- L10 CuAu in P4/mmm, -4.5% (100) biaxial strain: PBEsol average volume per atom 14 Å³ per atom [measured: unstrained CuAu (P4/mmm): volume 14.39 Å³/atom (diffraction)]
- GaSr2P2O8F2 in P21/c, +1.5% (001) biaxial strain: PBEsol E_strain 2.474 meV atom⁻¹, average in-plane stress (tensile positive) 2.011 GPa
- MgRhNiIn in F-43m: PBEsol (remark: without LO-TO splitting) maximum zone-center phonon frequency (no LO-TO splitting) 286 cm⁻¹
- InBi2S4I in C2/m: RS-DDH theoretical bandgap 2.1 eV
- Al3Ga3InP7 in R3m: PBEsol effective mass of electrons 0.38 m₀
- MoNi4 in I4/m: r2SCAN+rVV10 density of states within about 0.2 eV of the Fermi energy 0.973 states/eV per atom
- NiMoB2 in Pnma: r2SCAN density of states within about 0.4 eV of the Fermi energy 0.268 states/eV per atom
- Mo6TaNb2 in C2/m: SevenNet-l3i5 (machine-learned potential) (remark: without LO-TO splitting) maximum zone-center phonon frequency (no LO-TO splitting) 237 cm⁻¹
- TiZrHfO6 in I4mm: r2SCAN average volume per atom 10 Å³ per atom
- Pt3S3TeSe2 in Cm, -0.8% (001) biaxial strain: PBEsol density of states within about 0.2 eV of the Fermi energy 0.198 states/eV per atom, E_strain 1.315 meV atom⁻¹, average in-plane stress (tensile positive) -1.253 GPa
- Pd5Pt2Fe2 in C2/m, without spin polarization: PBEsol lattice parameter along the a axis 8.491 angstrom, b 3.760 angstrom, c-axis lattice parameter 8.114 angstrom, calculated density 13.96 g/cm³, mean nearest-neighbour (NN) spacing 2.616 angstrom
- TaPd in R-3m: LDA+SOC theoretical bandgap 0.0 eV